Computed values

ordered In0.75Al0.25P (R-3m), at 6 GPa / MACE-MPA-0 (machine-learned potential) / mean atomic volume 18.7 Å³/atom
413 MAX phase AlTi4N3 / DFT (PBEsol) / mean atomic volume 11.1 Å³/atom; vs measured: volume = 11.33 Å³/atom (diffraction)
TiSiC2 (R3m) / rSCAN / mean atomic volume 11.7 Å³/atom
SnCd3Se4 (P2/c) / DFT (PBEsol) / mean atomic volume 23.3 Å³/atom
Ga3Ti5 (Cmmm) / r2SCAN+SOC / mean atomic volume 15.9 Å³/atom; vs measured: Ga3Ti5 (P63/mcm): volume = 16.55 Å³/atom (diffraction)
LuF3 (P63/mmc) / BEEF-vdW / mean atomic volume 11.8 Å³/atom
Ti2ZrHfO8 (P422) / r2SCAN meta-GGA / mean atomic volume 10.4 Å³/atom
Pb3SnCd2Te6 (P3m1) / MACE-MPA-0 (machine-learned potential) / mean atomic volume 32.6 Å³/atom
Ti2Ba3O7 (Imm2), -3% biaxial strain in the (010) plane / r2SCAN meta-GGA / mean atomic volume 13.8 Å³/atom
ordered Ta0.5Nb0.5C (P-6m2), at 20 GPa / DFT (PBEsol) / mean atomic volume 10.4 Å³/atom
Ni2IrGe4 (R-3m) / DFT (PBEsol) / mean atomic volume 15.0 Å³/atom
Ca2SrAs2 (P-3m1) / DFT (PBEsol) / mean atomic volume 29.6 Å³/atom
Fr9SbAs2 (Immm) / DFT (PBEsol) / mean atomic volume 46.2 Å³/atom
CuSrS2 (P4/mmm) / DFT (PBEsol) / mean atomic volume 21.2 Å³/atom
RbBiSTe (R3m) / WC / mean atomic volume 32.6 Å³/atom
Ca3Hg3As2Sb (P-62m) / r2SCAN meta-GGA / mean atomic volume 25.7 Å³/atom
Ba2MgHgAs4 (I-4m2) / DFT (PBEsol) / mean atomic volume 25.9 Å³/atom
wurtzite CdS (P63mc) / DFT (PBEsol) / mean atomic volume 24.8 Å³/atom; vs measured: volume = 25.12 Å³/atom (diffraction)
TiBr2Cl (Ama2) / r2SCAN+rVV10 / mean atomic volume 26.6 Å³/atom
Mn2PtPdNi4 (Pmm2) / r2SCAN meta-GGA / mean atomic volume 12.5 Å³/atom
InAg3P2O8 (C2/m) / MACE-MPA-0 (machine-learned potential) / mean atomic volume 13.4 Å³/atom
Zn6Pd2Pt (C2/m), -2.25% biaxial strain in the (001) plane / HSE06 hybrid DFT / mean atomic volume 14.2 Å³/atom
Ni5Ir (P-62m) / r2SCAN meta-GGA / mean atomic volume 11.3 Å³/atom
Mo5Ta3 (Imm2), -1% biaxial strain in the (100) plane / r2SCAN meta-GGA / mean atomic volume 16.2 Å³/atom
SnPbS3 (Pm-3m), at 12 GPa / DFT (PBEsol) / mean atomic volume 21.2 Å³/atom
V5Ru4Co (P4/mmm) / r2SCAN meta-GGA / mean atomic volume 13.2 Å³/atom
ordered HfSe1.75Te0.25 (P3m1) / DFT-LDA / mean atomic volume 23.8 Å³/atom
Li2Pt3Ti (Cmmm) / HISS+SOC / mean atomic volume 13.6 Å³/atom
CTe2 (P42/mnm), at 0.5 GPa / rVV10 / mean atomic volume 33.5 Å³/atom
ScYSe (P4/nmm) / PET-MAD-S 1.6 (machine-learned potential) / mean atomic volume 21.9 Å³/atom
ordered Ga0.5Al0.5P (P63mc) / r2SCAN+D3(BJ) / mean atomic volume 19.4 Å³/atom
ordered W0.5Mo0.5 (Cmm2), +3% biaxial strain in the (001) plane / EAM (force field) / mean atomic volume 16.4 Å³/atom